Simulation summary

- chromium disilicide (Fddd), ε_biax = +1% in the (001) plane: HSE06 (remark: without LO-TO splitting) highest optical phonon frequency at Γ 526 cm-1; vs experiment: CrSi2 (P6222): highest zone-centre phonon = 456 cm⁻¹ (the highest Raman-active mode, at 295 K, by Raman spectroscopy, on a single crystal)
- Ba2CdTeO6 (R-3), +2.4% biaxial strain in the (0001) plane: r2SCAN (0001) out-of-plane strain -1.856 %
- Al4S4BrClI2 (P1): rVV10 atomic volume 28.0 Å3/atom
- CsInSe (C2/m): r2SCAN electron effective mass m* 0.61 m0
- CuIr3 (R-3m): HSE06 DOS near E_F (about ±0.2 eV) 0.582 states/eV per atom, mean carrier speed at the Fermi energy 7.163 10⁵ m/s
- InGa5Sb6 (R3): HSE06 theoretical band gap 0.51 eV
- zinc-blende gallium(III) nitride (F-43m), +3% [111] uniaxial strain, lateral dimensions fixed: r2SCAN strain-induced change in total energy 12.57 meV atom⁻¹, σ (uniaxial, tension positive) 11.62 GPa
- NiCo2Si3 (C2/m): HSE06 atomic volume 10.8 Å3/atom
- CsHSe (Ama2): PBEsol atomic volume 31.4 Å3/atom
- ordered TiIn0.2Al0.8 (P4/mmm): HSE06 DOS near E_F (about ±0.2 eV) 0.553 states/eV per atom
- In3NP2 (Imm2): PBEsol+D3(BJ) heat of formation -0.09 eV atom⁻¹
- Ru10TiTa (Imm2): r²SCAN+D3(BJ)-ATM+SOC (remark: doubtful: it includes the strain energy of another functional's geometry) heat of formation -0.11 eV atom⁻¹
- D022 TaPd3 (I4/mmm), +2.4% uniaxial strain along [100]: PBEsol lowest optical-branch frequency at the BZ center (negative for an imaginary mode) 123.7 cm-1
- In3AsSb2 (P3m1): r2SCAN bulk modulus K 47 GPa
- PdScSi (Pnma): PET-OMAD-S (machine-learned potential) (remark: without LO-TO splitting) highest optical phonon frequency at Γ 359 cm-1
- AlZnNi4Zr2 (P-3m1): r2SCAN atomic volume 14.4 Å3/atom
- B2 CuSc (Pm-3m): LDA DOS near E_F (about ±0.4 eV) 0.820 states/eV per atom
- GaBi3Se6 (R3m): r²SCAN+D3(BJ) mass per unit volume 7.184 g/cm^3, mean nearest-neighbour distance 2.802 angstrom, length of lattice vector a 4.025 angstrom, c 57.84 angstrom, Ga-site bond length averaged over the 6 nearest neighbours 2.718 angstrom
- Ga3GdO6 (R3), +2.4% axial strain in the [0001] direction: r2SCAN lowest optical-branch frequency at the BZ center (negative for an imaginary mode) 126.2 cm-1
- B2PAs (P-4m2), ε_biax = -0.75% in the (100) plane: PET-OMat-S (machine-learned potential) lowest optical-branch frequency at the BZ center (negative for an imaginary mode) 252.9 cm-1
- trigonal barium silicide: r2SCAN atomic volume 25.5 Å3/atom; vs experiment: volume = 25.20 Å³/atom (diffraction)
- Ru2LaBGe2 (P4/mmm): PBEsol mass per unit volume 8.593 g/cm^3, mean nearest-neighbour distance 2.344 angstrom, length of lattice vector a 4.155 angstrom, c 5.564 angstrom, La-site bond length averaged over the 2 nearest neighbours 2.782 angstrom
- scandium dioxide (C2/m), +3% axial strain in the [100] direction: BLYP strain-induced change in total energy 6.146 meV atom⁻¹, σ (uniaxial, tension positive) 6.342 GPa
- ZnAuY2Si2 (P-6m2): LDA heat of formation -0.80 eV atom⁻¹
- Ti2WAl (P4/mmm): r²SCAN+rVV10 atomic volume 16.0 Å3/atom
- GeSSe (P3m1): LDA DOS near E_F (about ±0.2 eV) 0.190 states/eV per atom
- Sr2Sc2O5 (P4/mmm): B3LYP theoretical band gap 3.87 eV
- ordered InP0.25Sb0.75 (R3m): LDA heat of formation -0.10 eV atom⁻¹
- carborundum (Imm2), ε_biax = +1.5% in the (001) plane: LDA strain-induced change in total energy 7.763 meV atom⁻¹, average in-plane stress (σ_xx + σ_yy)/2 (tensile > 0) 7.278 GPa
- TiCdTeO6 (P312): HSE06 atomic volume 12.4 Å3/atom
- Ta4NbVC3 (P3m1): r2SCAN (remark: doubtful: the k-mesh, or the interpolation on it, may be too coarse) DOS near E_F (about ±0.2 eV) 0.286 states/eV per atom
- FeSr2O2F2 (I4/mmm), -3.6% axial strain in the [110] direction: r2SCAN lowest optical-branch frequency at the BZ center (negative for an imaginary mode) 121.8 cm-1